First-principles data

monoclinic CuLiO₂ (C2/m), reaction: cathode_Li by the RPA on a reaction (on r2SCAN's orbitals, with some energies from r2SCAN) (remark: from its rivals) → mean voltage with Li down to 1.5 V by the RPA 2.43 V
orthorhombic CrSb₂ (Pnnm) by r²SCAN → magnetic moment 0.00 μB per atom; vs experimental value: CrSb2 (I4/mcm): saturation moment per atom 0.4 μB (saturation moment)
tetragonal ZrLiAs (P4/nmm) by r²SCAN → formation energy -1.01 eV per atom
rhombohedral Cs₂B₁₂I₁₂ (R3̄) by r²SCAN → density 3.80 g/cm³, energy above competing phases -167 meV/atom, cohesive energy 4.00 eV/atom